Ti4Al2CN (space group P-3m1), -0.5% biaxial strain in the (0001) plane
functional: SevenNet-0 (machine-learned potential)
volume per atom: 13.6 Å3/atom

polar orthorhombic zirconia
functional: DFT-PBE
volume per atom: 11.6 Å3/atom
measured: volume 11.28 Å³/atom (diffraction)

In4Ga3AlN8 (space group Pm, no. 6)
functional: GFN1-xTB (tight binding)
volume per atom: 14.8 Å3/atom

Zr2Mo5CrN8 (space group P2/m, no. 10)
functional: DFT-PBEsol
volume per atom: 10.1 Å3/atom